{"formula": "W4S5Se3", "sg": "Cm", "case": "Cm order with 40% unlike pairs", "xc": "GFN1-xTB (tight binding)", "mean atomic volume [A^3/atom]": 17.6}
{"formula": "Mg₂SSe", "sg": "P3m1, trigonal", "case": "uniaxially strained by -1% along [0001]", "xc": "r2SCAN+D3(BJ)", "mean atomic volume [A^3/atom]": 24.0}
{"formula": "ZnSnO₂", "sg": "C2/m, monoclinic", "xc": "MACE-MPA-0 (machine-learned potential)", "remark": "without LO-TO splitting", "maximum zone-center phonon frequency (no LO-TO splitting) [1/cm]": 547}
{"formula": "FeCuSe₂", "sg": "P3m1, trigonal", "xc": "DFT-PBE", "mean atomic volume [A^3/atom]": 21.6, "experimental value": "FeCuSe2 (P-42c): volume 21.12 Å³/atom (diffraction)"}
{"formula": "SnPb₃S₄", "sg": "P4/mmm, tetragonal", "case": "ε_biax = +2.4% in the (110) plane, all other strains zero", "xc": "PBE0", "calculated E_gap [eV]": 1.02}
{"formula": "GaP", "xc": "PET-OMAD-S (machine-learned potential)", "K0 [GPa]": 78, "experimental value": "bulk modulus 88 GPa (zincblende)"}
{"formula": "Ga₂NiLa", "sg": "Cmmm, orthorhombic", "xc": "DFT-PBEsol", "mean density of states in a window of roughly ±0.2 eV centred on EF [states/eV per atom]": 0.719}
{"formula": "TiSn3S4Se4", "sg": "Cm", "xc": "DFT-r2SCAN", "shortest bond length from Ti to its first coordination sphere [Å]": 2.395, "longest Ti–X distance (X = first-shell neighbor) [Å]": 2.678}
{"formula": "Al₂MgH₈", "case": "isolated sheet", "xc": "DFT-PBEsol", "calculated min. direct gap [eV]": 4.606}
{"formula": "NiCo₂FeB₂", "sg": "Cm, monoclinic", "case": "[010], [100] shear strain component = +2.4%", "xc": "DFT-PBEsol", "mean nearest-neighbour distance [Å]": 2.091, "shortest bond length from B to its first coordination sphere [Å]": 2.077, "longest B–X distance (X = first-shell neighbor) [Å]": 2.141}
{"formula": "Fe3CoMn2", "sg": "P3m1", "xc": "SCAN", "remark": "doubtful: it includes the strain energy of another functional's geometry", "ΔHf [eV/atom]": 0.44}
{"formula": "Sn₂OH₂", "sg": "C2/m, monoclinic", "xc": "rev-vdW-DF2", "unit cell dimension a [Å]": 9.050, "b lattice parameter [Å]": 7.694, "lattice parameter c [Å]": 4.880, "density [g/cm3]": 5.012, "mean nearest-neighbour distance [Å]": 2.003, "interaxial angle β in the conventional cell [degrees]": 94.98}
{"formula": "Sc3In2N5", "sg": "R-3m", "case": "+1.6% biaxial strain in the (0001) plane, other dimensions held", "xc": "DFT-PBEsol", "remark": "doubtful: the differences between the cells may be largely numerical noise or rounding", "direction-averaged hole mass mh (harmonic mean) [mₑ]": 0.402}
{"formula": "Al₂SbBr", "sg": "Cm, monoclinic", "xc": "PBE+D3(BJ)", "unit cell dimension a [Å]": 16.27, "b lattice parameter [Å]": 4.241, "lattice parameter c [Å]": 10.17, "density [g/cm3]": 3.822, "mean nearest-neighbour distance [Å]": 2.583, "interaxial angle β in the conventional cell [degrees]": 108.3}
{"formula": "ScAsO₄", "sg": "I4̄, tetragonal", "xc": "DFT-PBEsol", "C33 [GPa]": 26.62, "C44 [GPa]": 4.62, "polycrystalline Poisson's ratio ν (Hill average)": 0.198, "polycrystalline longitudinal sound velocity [km/s]": 3.022, "polycrystalline transverse sound velocity [km/s]": 1.854, "elastic Debye temperature θD [K]": 215.2}
{"formula": "GdOF", "sg": "R3̄m, rhombohedral", "xc": "DFT-PBEsol", "unit cell dimension a [Å]": 3.836, "lattice parameter c [Å]": 19.17, "density [g/cm3]": 7.840, "mean nearest-neighbour distance [Å]": 2.341, "experimental value": "a = 3.868, c = 19.268 Å (rhombohedral); GdOF (phase not stated): density 7.67 g/cm³"}
{"formula": "zinc-blende InP", "sg": "F-43m", "case": "+1% biaxial strain in the (001) plane", "xc": "rev-vdW-DF2", "remark": "without LO-TO splitting", "maximum zone-center phonon frequency (no LO-TO splitting) [1/cm]": 286, "experimental value": "unstrained InP (zinc blende (B3), F-43m): highest zone-centre phonon 306.9 cm⁻¹ (confocal micro-Raman)"}
{"formula": "TiZrSi₄", "sg": "F222, orthorhombic", "case": "[010], [100] shear strain component = +2.25%", "xc": "AM05", "calculated E_gap [eV]": 0.00}
{"formula": "Ni₉LaMg₂", "sg": "R3̄m, rhombohedral", "xc": "r2SCAN+rVV10", "mean density of states in a window of roughly ±0.4 eV centred on EF [states/eV per atom]": 0.846, "largest atomic spin magnetic moment [μ_B]": 0.408}
{"formula": "Al₂Sc₂YN₅", "sg": "R3m, rhombohedral", "case": "R3m ordering, 30% unlike pairs", "xc": "PET-OMAD-S (machine-learned potential)", "mean atomic volume [A^3/atom]": 10.6}
{"formula": "NbScPb₂O₆", "sg": "Amm2, orthorhombic", "xc": "DFT-PBEsol", "mean atomic volume [A^3/atom]": 13.7}
{"formula": "GaIn₂P₃", "sg": "P3m1, trigonal", "xc": "DFT-PBE", "ΔHf [eV/atom]": -0.26}
{"formula": "SnTiPbSrO₆", "sg": "Pmmm, orthorhombic", "case": "cell parameters taken from BaSrTiSnO₆", "xc": "LDA+U", "calculated min. direct gap [eV]": 2.484}
{"formula": "Co₄Fe₉Mn₃", "sg": "Pmmm, orthorhombic", "case": "+1.5% uniaxial deformation along [001], cell otherwise fixed", "xc": "DFT-PBEsol", "mean density of states in a window of roughly ±0.4 eV centred on EF [states/eV per atom]": 0.971, "spin polarisation of the electronic states near the Fermi level [%]": 19.93, "largest atomic spin magnetic moment [μ_B]": 2.511}